First-principles data

We ran HSE06+D3 on Cu$_3$BSe$_3$ in Pnma and found that its V/N is 17.7 A^3/atom. We ran r2SCAN meta-GGA on Cs2TiI6 in Fm-3m and found that its V/N is 43.9 A^3/atom. We ran r2SCAN meta-GGA on GaGe$_2$As in Pmn2$_1$ and found that its V/N is 22.9 A^3/atom. As measured, Na3NbO4 (C2/m) has a volume of 12.16 Å³/atom (20 K, diffraction). When Na$_3$NbO$_4$ in P2/c is calculated with r2SCAN meta-GGA, the V/N is 12.0 A^3/atom. We ran r2SCAN+rVV10 on BaLa2Se4 in I-42d and found that its V/N is 28.3 A^3/atom. When CuIn$_{11}$W$_{12}$O$_{48}$ in Cm is calculated with r2SCAN+U, the V/N is 12.0 A^3/atom. Measurements on BaV2TeO8 (P21/c) find a volume of 15.06 Å³/atom (293 K, diffraction). When BaV2TeO8 in P21/c is calculated with r2SCAN meta-GGA, the V/N is 15.1 A^3/atom. When AgCuCdInS$_4$ in I$\bar{4}$ is calculated with r2SCAN meta-GGA, the V/N is 22.6 A^3/atom.